Compound & Space group & System & Method & Remark & Result & measured \\
\hline
CaAlF$_{6}$ & Fm$\bar{3}$m & - & WC & - & volume per atom 16.6 Å³/atom & - \\
InGa$_{2}$Al$_{3}$Sb$_{6}$ & P3m1 & +1% biaxial strain parallel to (11$\bar{2}$0) & DFT-PBEsol & without LO-TO splitting & highest Γ-point phonon frequency 314 cm^-1 & - \\
Ba2WO5 & Pnma & +1% uniaxial strain along [001] & DFT-r2SCAN & - & a-axis lattice constant 7.397 angstrom; unit-cell edge length b 5.721 angstrom; c 11.65 angstrom; crystal density 7.255 g/cc; mean nearest-neighbour (NN) spacing 2.097 angstrom; shortest center-to-vertex distance in the O coordination polyhedron 1.835 angstrom & Ba2WO5 (Pnma): a = 7.383, b = 5.714, c = 11.47 Å (single crystal, single-crystal X-ray diffraction, on the paper's own axes) \\
CdBiO$_{2}$Cl & P2$_{1}$/m & - & DFT-PBEsol & - & ΔE$_{f}$ -1.24 eV/atom & - \\
Cu$_{2}$Ga$_{2}$S$_{3}$Se & R3m & - & rVV10 & - & volume per atom 21.0 Å³/atom & - \\
NbPt$_{3}$ & Fmmm & - & DFT-HSE06 & - & calculated band-gap energy 0.00 eV & - \\
InSnSb2 & R-3m & - & DFT-HSE06 & - & single-crystal elastic constant C33 77.93 GPa; single-crystal elastic constant C44 34.55 GPa; ν$_{H}$ 0.319; speed of sound (longitudinal, polycrystalline) 3.570 km s⁻¹; v$_{t}$ (polycrystal) 1.839 km s⁻¹; θ$_{D}$ from elastic constants 201.3 K & - \\
Ca$_{3}$Sn$_{2}$PbTe$_{6}$ & C2/m & - & evGW0@r2SCAN & - & calculated band-gap energy 0.74 eV & - \\
PbSnSSe & R$\bar{3}$m & - & HSE03 & doubtful: the gap is so narrow that the bands may be crossed or inverted & calculated band-gap energy 0.12 eV & - \\
Ag$_{2}$LiRhH$_{6}$ & P$\bar{3}$m1 & - & PET-OMat-S (machine-learned potential) & - & volume per atom 12.2 Å³/atom & - \\
Ga$_{5}$N$_{2}$P$_{2}$Sb & R3m & - & DFT-HSE06 & doubtful & density of states within about 0.2 eV of the Fermi energy 0.133 states/eV per atom & - \\
Au$_{6}$MgAl & Fm$\bar{3}$m & - & PET-OMat-S (machine-learned potential) & - & ΔE$_{f}$ -0.31 eV/atom & - \\